PbO2 in Pnma, +3% uniaxial strain along [010] by PBEsol (remark: doubtful: the average over energy may be far from the value at the Fermi level itself, and can even change the other way) → mean density of states in a window of roughly ±0.4 eV centred on E<sub>F</sub> 0.562 states/eV per atom
SiH<sub>2</sub>Br<sub>2</sub> in C2/c, pressure: 4 GPa by HSE06+D3 → V/N 17.6 A^3/atom
TaWCo3Al3 in Pmm2 by r²SCAN (remark: doubtful) → Debye temperature (elastic) 401.4 K
CuCo5 in Cmmm, +1.5% biaxial strain in the (100) plane by HSE03 (remark: doubtful: the cells may be in different spin or electronic states, so their differences needn't come from the stated change) → mean density of states in a window of roughly ±0.2 eV centred on E<sub>F</sub> 0.417 states/eV per atom, DOS spin polarization near E<sub>F</sub> -51.44 %, highest spin magnetic moment among all atomic sites 2.094 μB
Sc2MnAg in P4/mmm by vdW-DF-cx → total magnetic moment per atom 0.23 μB per atom
Pt<sub>5</sub>Ti<sub>3</sub> in P2/m by PBEsol → V/N 15.0 A^3/atom [experiment: Pt5Ti3 (Ibam): volume 15.21 Å³/atom (diffraction)]
Mg5HgS4Se2 in P3m1, -1.5% biaxial strain in the (11-20) plane by LAK → strong optical absorption onset E<sub>onset</sub> at 10 μm⁻¹ 3.901 eV, optical reflectance for 589 nm light 16.37 %, refractive index at a wavelength of 589 nm 2.329, extinction coefficient k at 589 nm 0.241, refractive index at a wavelength of 193 nm 2.961, extinction coefficient k at 193 nm 1.202
Sc<sub>4</sub>BSb<sub>2</sub> in I4/mmm by N12 → lowest zone-center optical phonon frequency (negative if imaginary) 90.95 1/cm
NbLu<sub>3</sub>O<sub>7</sub> in Pnma by HSE06 → crystallographic density D<sub>x</sub> 8.638 g/cm³, average nearest-neighbor distance ⟨d<sub>NN</sub>⟩ 2.064 angstrom, lattice parameter along the a axis 7.279 angstrom, lattice parameter b 10.35 angstrom, lattice constant c 7.445 angstrom, average first-shell bond length around the Lu site 2.306 angstrom
SrRbSb in P6<sub>3</sub>/mmc by LDA → calculated bandgap energy 0.32 eV
scheelite-type strontium molybdate in I4<sub>1</sub>/a, pressure: 12 GPa by HSE06 → relative volume variation -12.16 %
Al<sub>4</sub>CuNi<sub>3</sub> in P2/m by r²SCAN → average first-shell bond length around the Ni site 2.596 angstrom
Os<sub>2</sub>Lu<sub>2</sub>O<sub>7</sub> in Fd-3m by MACE-MPA-0 (machine-learned potential) → bulk modulus B 180 GPa
NiMoV<sub>2</sub> in P4/mmm, pressure: 3 GPa by WC (remark: doubtful) → ⟨v<sub>F</sub>⟩ 2.431 10⁵ m/s
ZrO2 in P42/nmc, +1.5% shear strain between [001] and [110] by MS1 (remark: doubtful) → directionally averaged hole effective mass (harmonic mean) 1.517 mₑ
In<sub>2</sub>B<sub>3</sub>N<sub>5</sub> in I-4m2 by SCAN+rVV10 → CBM effective mass 0.22 mₑ
dichromium boride in I4/mcm by LDA → V/N 8.9 A^3/atom [experiment: volume 9.67 Å³/atom (diffraction)]
magnesium germanium arsenide in I-42d, +2.4% (100) biaxial strain, out-of-plane dimension fixed by TASK → directionally averaged hole effective mass (harmonic mean) 0.254 mₑ
Pt<sub>2</sub>VS<sub>2</sub>Se<sub>4</sub> in P3m1, FM spin arrangement by HSE06+D3(BJ) → total magnetic moment per atom 0.12 μB per atom
Cu<sub>2</sub>Sr<sub>2</sub>SiGe<sub>3</sub> in Amm2 by optB88-vdW → E<sub>f</sub> -0.40 eV per atom
Al<sub>4</sub>Cu<sub>3</sub>NiTa<sub>4</sub> in Amm2, pressure: 10 GPa by PBEsol → mean density of states in a window of roughly ±0.4 eV centred on E<sub>F</sub> 0.741 states/eV per atom
Al<sub>2</sub>CuPt in Imm2 by r²SCAN → E<sub>f</sub> -0.53 eV per atom
B6As5Sb in Pm, -3% biaxial strain in the (100) plane by PBEsol → CBM effective mass 0.32 mₑ
Al<sub>2</sub>In<sub>3</sub>N<sub>2</sub>As<sub>3</sub> in R3m by r²SCAN → mean density of states in a window of roughly ±0.2 eV centred on E<sub>F</sub> 0.070 states/eV per atom